Calculated properties

When NbW3S8 [#44] (-3% biaxial strain parallel to (010), zero out-of-plane strain) is calculated with GFN1-xTB (tight binding), the density of states within about 0.4 eV of the Fermi level is 0.365 states/eV per atom, the energy relative to the unstrained cell is 21.56 meV/atom and the mean in-plane stress, positive in tension is -7.360 GPa.

When B2 WMo is calculated with PBEsol (remark: doubtful), the energy relative to the Cmmm structure is -12.97 meV/atom.

We ran PBEsol on MoRu [P-6m2] (+1.2% biaxial strain in the (0001) plane) and found that its strain normal to the (0001) plane is -0.782 %.

We ran r2SCAN on Ge6O [#162] (at p = 20 GPa) and found that its computed band gap is 0.00 eV.

When Ca2NCl [R-3m] (-1% uniaxial strain along [0001]) is calculated with PBEsol, the lowest optical phonon at the zone centre (negative if imaginary) is 135.4 cm⁻¹ and the mean electronic relative permittivity is 4.767.

We ran WC on ScInAlN3 [C2/m] (-3.6% biaxial strain in the (100) plane, other dimensions held) and found that its computed band gap is 2.18 eV.

When GdPd3 [#221] (+1.6% biaxial strain parallel to (110), zero out-of-plane strain) is calculated with r2SCAN (remark: doubtful), the density of states within about 0.2 eV of the Fermi level is 0.333 states/eV per atom and the spin polarisation near the Fermi level is -2.01 %.

When SrAl2Te4 [#97] is calculated with PBEsol (remark: without LO-TO splitting), the highest zone-center phonon is 343 cm-1.

We ran Tersoff (force field) on zinc-blende SiC (-1% (001) biaxial strain) and found that its volume is 10.2 Å³/atom. Measurements on unstrained SiC (F-43m) find a volume of 10.35 Å³/atom (diffraction).

We ran PBE on Y2GeSiO7 [#8] ([001] axis strained uniaxially by -0.75%) and found that its volume is 13.9 Å³/atom.

When Na5Cl4Br [R-3m] (-0.75% biaxial strain in the (0001) plane) is calculated with PBEsol0, the computed smallest direct gap is 6.122 eV.

When Li6WO6 [#148] is calculated with PBE, the static dielectric constant is 13.4.

We ran PBE on W3MoO12 [#75] (-3% (001) biaxial strain) and found that its lattice constant a is 5.132 Å, its density is 6.373 g/cm³, its mean distance to the nearest neighbour is 1.813 Å and its longest distance from W to its first shell of neighbours is 1.899 Å.

When MgSeO4 [Cmcm] (on the lattice of MnSeO4) is calculated with PBEsol, the bulk modulus is 44 GPa.

When SiGe [#12] (-1.5% (100) biaxial strain) is calculated with PET-OMat-S (machine-learned potential), the energy relative to the unstrained cell is 5.109 meV/atom and the mean in-plane stress, positive in tension is -2.536 GPa.

We ran SevenNet-0 (machine-learned potential) on Cr2Se3 [#148] ([0001] axis strained uniaxially by +0.75%) and found that its volume is 20.6 Å³/atom. Experimentally, unstrained Cr2Se3 (R-3) has a volume of 19.49 Å³/atom (diffraction).

We ran PBE on Al2Co [#139] and found that its Drude plasma energy (along c) is 2.821 eV, its resistivity times mean free path, ρλ (mean over directions) is 14.99 10⁻¹⁶ Ω m², its resistivity times mean free path, ρλ (in the basal plane) is 13.07 10⁻¹⁶ Ω m², its resistivity times mean free path, ρλ (along c) is 21.22 10⁻¹⁶ Ω m² and its Poisson's ratio (Hill average) is 0.303.

We ran PBEsol on β-Sn3N4 [#176] and found that its volume is 16.6 Å³/atom.

When α-Co [#194] (at p = 6 GPa) is calculated with LDA, the magnetic moment is 1.48 μB/atom. Measurements on Co (P63/mmc) at ambient pressure find a saturation moment per atom of 1.8 μB (saturation magnetization).

We ran HSE06@PBE on BaTeSe [#69] (+1% biaxial strain parallel to (010), zero out-of-plane strain) and found that its computed band gap is 1.08 eV.

When ZrGe5N8 [#166] is calculated with LDA, the formation energy is -0.45 eV/atom.

We ran PBE on PbPt3S4 [Pmmm] (remark: doubtful: it includes the strain energy of another functional's geometry) and found that its formation energy is -0.28 eV/atom.

When NaLiI6O16 [#81] (-0.8% (100) biaxial strain) is calculated with PET-OMat-S (machine-learned potential) (remark: doubtful: the cells may differ in a second way, such as a distortion that only some of them made, so their differences needn't come from the stated change), the energy relative to the unstrained cell is -0.991 meV/atom and the mean in-plane stress, positive in tension is -0.232 GPa.

We ran LDA on a nanosheet of Bi6SSe4Te4 (remark: doubtful: it includes the strain energy of another functional's geometry) and found that its formation energy is -0.29 eV/atom.